Computed values

crystal & space group & case & lab value & functional & remark & result \\
\hline
RuNiGeSi (100) surface & #4 & t_film = 4.7 Å & - & PBEsol & - & computed energy band gap 0.00 eV \\
CoAu3Cu2Sn6 (10-10) surface & #164 & t_film = 3.6 Å & - & vdW-DF-cx & doubtful: it includes the strain energy of another functional's geometry & specific surface energy 1.01 J m-2 \\
MgZrRuGa & #216 & - & - & PET-OMAD-S (machine-learned potential) & - & volume per atom 16.5 Å^3/atom \\
SiGeCO2 & #20 & - & - & PBE+D3(BJ) & - & bulk modulus B0 69 GPa \\
RhCoAl2 & #123 & Ni on the Co site, doped with 25% nickel & - & SCAN & - & near-Fermi-level density of states (DOS, window half-width ≈ 0.4 eV) 0.271 states/eV per atom; spin polarization near EF 34.96 %; M_tot per cell 2.178 μB; largest single-site spin moment (m_max) 0.908 μB \\
C54 TiSi2 & Fddd & - & volume 14.14 Å³/atom (diffraction) & PBEsol & - & volume per atom 13.8 Å^3/atom \\
ordered Ga0.2Al0.8P & #44 & - & - & PBEsol+D3(BJ) & doubtful & average electron effective mass 0.32 m₀ \\
ZrAl3 & - & (100) film, about 8 Å thick, with Ir for the outermost Al & - & r2SCAN+rVV10 & - & near-Fermi-level density of states (DOS, window half-width ≈ 0.2 eV) 0.647 states/eV per atom \\
PtNiSi2 (110) surface & #99 & t_film = 9.2 Å & - & revPBE & - & work function φ 4.61 eV \\
HfO2 & Pca21 & (100) surface, 5.2 Å film & - & PBEsol & - & ionization potential (IP) 7.44 eV \\
Li9Bi2Sb & #71 & - & - & PET-MAD-S 1.6 (machine-learned potential) & - & volume per atom 18.3 Å^3/atom \\
HgAg3 (111) surface & #221 & t_film = 4.7 Å & - & PBE & - & work function φ 4.46 eV \\
rutile titanium dioxide (100) surface & - & t_film = 9.3 Å & TiO2 (rutile, P42/mnm): electron affinity 4 eV (single crystal, derived from Au barrier height, assuming effective mass 9 m0, Au Schottky barrier) & PBE & - & electron affinity 5.23 eV \\
TiGe2O6 (001) surface & #5 & t_film = 17.3 Å & - & LAK & doubtful: it includes the strain energy of another functional's geometry & specific surface energy 0.93 J m-2 \\
ordered WS1.5Se0.5 & #6 & - & - & PET-MAD-S 1.6+D3(BJ) (machine-learned potential) & - & volume per atom 18.6 Å^3/atom \\
RuCuAl4 (101) surface & #123 & t_film = 10.0 Å & - & PBEsol & - & specific surface energy 1.34 J m-2 \\